Calculated properties

Sr₂SBr₂ (space group C2/m)
functional: PET-MAD-S 1.6+D3(BJ) (machine-learned potential)
highest Γ-point phonon frequency of the simulation cell: 240.0 cm⁻¹

L11 PtCu
functional: MACE-MPA-0 (machine-learned potential)
wavenumber of the lowest-lying optical phonon at the Brillouin zone centre (negative if imaginary): 100.8 cm⁻¹

ordered CoSn₁.₅Ge₀.₅ (space group Pn3̄m)
functional: DFT-HSE06
electronic density of states near the Fermi level (within about 0.4 eV): 0.382 states/eV per atom
highest Γ-point phonon frequency of the simulation cell: 235.6 cm⁻¹
energy relative to the composition-weighted average of CoSn₂ and CoGe₂ in their Fm3̄m forms: 49.59 meV/atom

ordered Hg₀.₄Zn₀.₆S₀.₄Te₀.₆ (space group R3m), +4.5% shear strain between [1-100] and [11-20]
functional: DFT-PBEsol
E_strained − E_unstrained: 3.265 meV/atom
shearing stress: 0.925 GPa

Tl₂HgSiSe₄ (space group I4̄2m)
functional: DFT-HSE06
atomic volume: 28.1 A^3/atom

Mg₃Cu₂In (space group P4/mmm), +1.5% biaxial strain in the (001) plane, other dimensions held
functional: DFT-HSE06
remark: doubtful: this method may have relaxed the cell to another structure than the given one; without LO-TO splitting
ω_max(Γ): 255 cm⁻¹

c-zirconium(IV) nitride, +1% biaxial strain in the (001) plane
functional: Hartree-Fock
atomic volume: 11.9 A^3/atom
measured: unstrained Zr3N4 (I-43d): volume 10.94 Å³/atom (diffraction)

KSr₂AsO (space group P4/mmm)
functional: HSE12s
atomic volume: 25.0 A^3/atom

iridium pernitride (IrN₂) (space group P2₁/c), -2.4% biaxial strain in the (010) plane
functional: CHGNet 0.3.0 (machine-learned potential)
remark: doubtful
E_strained − E_unstrained: 16.78 meV/atom
average in-plane stress (tensile positive): -14.03 GPa

Rb₃BrI₂ (space group P3̄m1)
functional: SevenNet-l3i5 (machine-learned potential)
formation energy per atom: -1.69 eV/atom

La₂FeCoO₆ (space group R3̄)
functional: r²SCAN+rVV10
max. atomic spin moment ms: 3.871 μB

TiTaWGa (space group F4̄3m), on the lattice of TiTaWAl
functional: DFT-PBEsol
remark: doubtful: the average over energy may be far from the value at the Fermi level itself, and can even change the other way
electronic density of states near the Fermi level (within about 0.2 eV): 0.407 states/eV per atom

Ag₂HgGeSe₄ (space group I4̄2m), on the lattice of K2HgGeSe4
functional: DFT-PBEsol
electronic density of states near the Fermi level (within about 0.2 eV): 0.296 states/eV per atom

Ni₅Al₃ (space group Cmmm)
functional: DFT-HSE06
electronic density of states near the Fermi level (within about 0.2 eV): 0.273 states/eV per atom

LiTlZrF₆ (space group P312), +3% biaxial strain in the (0001) plane
functional: DFT-r2SCAN
atomic volume: 17.5 A^3/atom

TaTiRu₃ (space group Cmcm)
functional: PET-MAD-S 1.6 (machine-learned potential)
B0: 195 GPa